At the HSE06 hybrid DFT level, rhombohedral MgZn₄SSe₄ (space group R3m) (+1.5% biaxial strain parallel to (10-10)) shows a calculated direct gap E_g,dir of 2.427 eV.
At the HSE06 hybrid DFT level, monoclinic SiGe₅O₁₂ (space group Cm) shows a calculated direct gap E_g,dir of 5.595 eV.
According to sX-LDA, MgCd3Zn2Se6 (space group Cm) (-1.5% biaxial strain in the (001) plane, other dimensions held) has a calculated direct gap E_g,dir of 1.772 eV.
At the r²SCANh level, orthorhombic BaCu₃InS₄ (space group Ama2) shows a calculated direct gap E_g,dir of 1.947 eV and a median optical transition energy of 6.154 eV. In the lab, BaCu3InS4 (Ama2) shows a band gap of 2.02 eV (UV-vis diffuse reflectance).